* MgLaAgP2 (space group P3m1): PET-OMAD-S (machine-learned potential) (remark: without LO-TO splitting) highest optical phonon frequency at Γ 308 1/cm
* intermetallic Ti2CoIn (space group F-43m): PBEsol+SOC net magnetic moment μ 0.50 μB/atom
* zincblende beryllium monosulfide (space group F-43m), -2% [110] uniaxial strain: PET-OMat-S+D3(BJ) (machine-learned potential) atomic volume 13.8 Å³/atom
* Hf2GeS4Se2 (space group Cm), -1.5% uniaxial strain along [010]: HSE06+D3(BJ) atomic volume 21.8 Å³/atom
* magnesium indium selenide (space group I-42m), (110) in-plane biaxial strain of -0.8%: PET-MAD-S 1.6 (machine-learned potential) atomic volume 28.3 Å³/atom
* hexagonal niobium diboride, sheared by +1.2% between the [11-20] and [0001] axes: HSE06 calculated bandgap energy 0.00 eV; vs experiment: unstrained NbB2 (P6/mmm): band gap 0 eV (a metal, no gap)
* Na4Cd2S2TeSe (space group Cm): TASK direction-averaged hole mass mh (harmonic mean) 0.767 m₀
* tantalum tungsten molybdenum carbide Ta2WMoC4 (space group P3m1), in the Ta2WMoN4 lattice: PBEsol near-Fermi-level density of states (DOS, window half-width ≈ 0.2 eV) 0.599 states/eV per atom
* magnesium yttrium nitride MgY3N (space group Pm-3m), in the MgSc3N lattice: WC near-Fermi-level density of states (DOS, window half-width ≈ 0.2 eV) 0.799 states/eV per atom
* scandium copper oxide Sc3CuO6 (space group P-1), (010) in-plane biaxial strain of -1.5%: PBEsol (remark: doubtful) static dielectric constant 19.1
* Sb2Al2PAs3 (space group R3m): PBEsol calculated bandgap energy 0.00 eV
* cassiterite (tin(IV) oxide), -0.8% [110] uniaxial strain: BEEF-vdW strain energy Es 0.877 meV per atom, uniaxial stress (+ tensile, − compressive) -2.441 GPa
* intermetallic BaZnGaSn2 (space group I-4m2): LDA near-Fermi-level density of states (DOS, window half-width ≈ 0.2 eV) 0.240 states/eV per atom
* yttrium lutetium nickel antimonide YLuNi2Sb2 (space group P-4m2), superlattice with 2/2 periodicity: SCAN calculated bandgap energy 0.31 eV
* intermetallic RuAuSn4 (space group P4/mmm): r²SCAN ρλ product along [001] 21.88 10⁻¹⁶ Ω m²
* Cu2CdTiS2Se2 (space group C2): PET-OMAD-S (machine-learned potential) G_Hill 14.72 GPa, VRH-averaged elastic modulus E 41.38 GPa, Poisson's ratio (Hill) 0.405, longitudinal wave speed cL in a polycrystal 4.284 km/s, speed of sound (shear waves, polycrystal) 1.711 km/s, Debye temperature from elastic constants 209.1 K
* BeInAlTe3Se (space group P1): HSE06 (remark: doubtful: it includes the strain energy of another functional's geometry) energy relative to the composition-weighted average of BeInAlSe4 and BeInAlTe4 in their I-4 forms 10.34 meV per atom
* Hg5S2Se3 (space group R3m): PET-OMAD-S (machine-learned potential) atomic volume 27.4 Å³/atom
* In2Ga2STe2Se (space group Pm): HISS calculated bandgap energy 1.41 eV
* potassium rubidium beryllium arsenide K3RbBeAs2 (space group R3m), in the K3RbBeP2 lattice: PBEsol (remark: without LO-TO splitting) highest optical phonon frequency at Γ 807 1/cm
* indium metal (space group I4/mmm): PBEsol atomic volume 25.8 Å³/atom; vs experiment: volume 25.49 Å³/atom (diffraction)
* ZrIr2In (space group I4/mmm): r²SCAN E_form -0.73 eV per atom
* Al3P2As (space group Cm): r²SCAN+SOC (remark: doubtful: it includes the strain energy of another functional's geometry) E_form -0.70 eV per atom
* strontium hafnium oxide (space group Cmcm): r²SCAN static dielectric constant 23.3; vs experiment: SrHfO3 (Pnma): static permittivity 19 (approximate value)